Ag3Cu3Sn2 (Pm) (+2.4% biaxial strain in the (001) plane) was studied in PBEsol, where its average DOS within approximately ±0.2 eV of the Fermi level equals 0.258 states/eV per atom, its E_strained − E_unstrained equals 3.092 meV/atom and its mean in-plane normal stress in the tension-positive convention equals 1.422 GPa.
Within PBE, scandium tantalate (Cmc2₁) is found to have an a-axis length of 3.743 Å, a unit cell dimension b of 15.92 Å, a c-axis lattice parameter of 5.259 Å, a mass density of 6.144 g/cm3 and an average nearest-neighbor distance of 1.965 Å.
cubic rubidium lead bromide (Pm3̄m) was studied in PBEsol, where its mean atomic volume equals 40.1 Å^3/atom.
Experimentally, unstrained Ir1 Mn1 (P4/mmm) has a = 2.726, c = 3.643 Å (diffraction). Ir1 Mn1 (P4/mmm) (-1.5% strain applied along the [110] axis) was studied in LDA, where its a-axis length equals 2.595 Å, its c-axis lattice parameter equals 3.600 Å, its mass density equals 16.93 g/cm3, its average nearest-neighbor distance equals 2.557 Å, its shortest Mn–neighbor distance in the first coordination shell equals 2.557 Å and its maximum first-shell Mn–neighbour separation r_max equals 2.595 Å.